DFT results

Ba2OTe (R-3m, No. 166), (11-20)-plane biaxial strain: -0.75% by GGA-PBE => theoretical smallest direct gap 1.582 eV [measured: unstrained Ba2OTe (P4/nmm): band gap = 2.93 eV (single crystal, optical absorption edge)]
LaLuO3 (P3m1), +1.6% biaxial strain in the (0001) plane, other dimensions held by GGA-PBEsol => theoretical smallest direct gap 4.375 eV [measured: LaLuO3 (Pnma): optical gap = 5.6 eV (at an unstated temperature, on a single crystal)]
dicesium oxide (Pnnm, No. 58) by LDA => theoretical smallest direct gap 1.021 eV [measured: Cs2O (R-3m): smallest direct gap = 2.2 eV (powder, 4.2 K, optical absorption)]
SnSi2N4 (Imma, No. 74) by GFN1-xTB (tight binding) => theoretical smallest direct gap 1.240 eV
K2RbBiCl6 (Fm-3m, No. 225), pressurized to 4.5 GPa by HSE => theoretical smallest direct gap 4.844 eV
GaAl6N7 (R3m, No. 160) by r²SCAN => theoretical smallest direct gap 3.824 eV
ZrSi2O6 (C222, No. 21) by HSE06@PBE => theoretical smallest direct gap 7.007 eV
LiSbSe2 (Cm), +3% biaxial strain in the (001) plane by GGA-PBE (remark: doubtful: the gap is so narrow that the bands may be crossed or inverted) => theoretical smallest direct gap 0.179 eV
delafossite-type copper tantalum nitride, +1.6% biaxial strain in (10-10), no Poisson relaxation by r²SCAN => theoretical smallest direct gap 0.989 eV
rhenium nitride tetrachloride (I4, No. 79), uniaxial [001] strain of +1.6% by HSE06@PBE => theoretical smallest direct gap 2.293 eV
Al2AsSb (R3m, No. 160), (11-20)-plane biaxial strain: +2% by GGA-PBE (remark: doubtful: the gap is so narrow that the bands may be crossed or inverted) => theoretical smallest direct gap 0.115 eV
scandium orthoaluminate (I4/mcm, No. 140) by GGA-PBEsol => theoretical smallest direct gap 2.730 eV
Cd4Se2STe (Pmm2, No. 25) by HSE06@PBE => theoretical smallest direct gap 1.094 eV
wurtzite zinc monosulfide (P6_3mc, No. 186) by GGA-PBE => theoretical smallest direct gap 2.072 eV [measured: band gap = 3.91 eV (2H, 2 K, gap at Gamma)]
LaLuAl2O6 (P-3m1, No. 164) by r²SCAN => theoretical smallest direct gap 4.364 eV
matlockite-type SrFI by B3LYP => theoretical smallest direct gap 5.943 eV
alpha-gallium sesquioxide (R-3c, No. 167), (0001)-plane biaxial strain: -3% by WC => theoretical smallest direct gap 3.207 eV [measured: unstrained Ga2O3 (α (corundum), R-3c): smallest direct gap = 5.3 eV]
indium(II) sulfide, two-dimensional crystal by GGA-PBE => theoretical smallest direct gap 2.116 eV
ZrSnS4, two-dimensional crystal by HSE => theoretical smallest direct gap 1.840 eV
InAlPSb (P3m1) by PBE+D3(BJ) (remark: doubtful: the gap is so narrow that the bands may be crossed or inverted) => theoretical smallest direct gap 0.095 eV
CdZn5S3Se3 (Cm, No. 8), (100)-plane biaxial strain: -1.5% by PW91 => theoretical smallest direct gap 1.408 eV
Zr2N2S (Immm, No. 71) by GGA-PBEsol => theoretical smallest direct gap 1.620 eV
HgCdSe2 (P3m1, No. 156), shear strain of +1.5% between the [1-100] and [0001] directions by PBE0 => theoretical smallest direct gap 1.027 eV
Ge2S3Se, sheet by PBE+SOC => theoretical smallest direct gap 0.282 eV